DFT results

Formula; Space group; System; Theory; Remark; Result; observed
Cu2GaAlSeS3; P1; -; DFT (LDA); doubtful: it includes the strain energy of another functional's geometry; formation energy per atom -0.73 eV/atom; -
BaSr2CaO4; Cmmm; -2.4% biaxial strain in the (001) plane; DFT-r2SCAN; -; "maximum distance from Ba to its first-shell neighbors 2.674 Å; lattice strain Δd/d_0 of the (001) planes 1.848 %"; -
RbTaOI4; C2; -; r2SCAN+D3(BJ); -; Γ-point frequency of the computational cell's topmost phonon branch 592.6 cm-1; -
CsAcSeTe; R3m; -1.6% uniaxial strain along [0001]; PET-OMat-S (machine-learned potential); -; min. optical phonon freq. at Γ (imag. as negative) 46.31 cm-1; -
Mg2LaTaO6; R-3; -; RPA@r2SCAN; -; formation energy per atom -3.13 eV/atom; -
PbCdSn2Se4; P2/m; -0.75% uniaxial strain along [100]; DFT-HSE06; -; "E_strain 0.291 meV/atom; uniaxial stress (tension positive) -0.406 GPa"; -
B3P2Bi; P3m1; -; PET-OMAD-S (machine-learned potential); -; "C44 84.07 GPa; Poisson's ratio (Voigt–Reuss–Hill average) 0.211; aggregate compressional wave velocity V_P 6.529 km s⁻¹; transverse wave speed c_T in a polycrystalline solid 3.952 km s⁻¹; Θ_D (elastic) 537.3 K"; -
Ti4VC4; I4/m; -; DFT-r2SCAN; -; "density 4.885 g/cm³; avg. NN distance r_NN 2.039 Å; a-axis length 6.756 Å; lattice constant c 4.326 Å; average V-site bond length (4 nearest neighbors) 2.081 Å"; -
GaP; Cmc21; -; PET-OMAD-S (machine-learned potential); -; compression modulus 77 GPa; GaP (F-43m): bulk modulus 88.7 GPa
Zr3TiAg4In4; P-43m; -; PET-MAD-S 1.6 (machine-learned potential); -; "isotropic shear modulus μ (Hill approximation) 27.63 GPa; Young's modulus (Voigt–Reuss–Hill average) 75.03 GPa; Γ-point frequency of the computational cell's topmost phonon branch 205.6 cm-1; ΔE_mix vs. F-43m ZrAgIn and F-43m TiAgIn 6.881 meV/atom; Poisson's ratio (Voigt–Reuss–Hill average) 0.358; aggregate compressional wave velocity V_P 4.084 km s⁻¹"; -
HfTaNbIr; F-43m; -; WC; -; min. optical phonon freq. at Γ (imag. as negative) 143.7 cm-1; -
La2InFeO6; R-3; -; DFT-PBEsol; not the ground state; min. optical phonon freq. at Γ (imag. as negative) -25.18 cm-1; -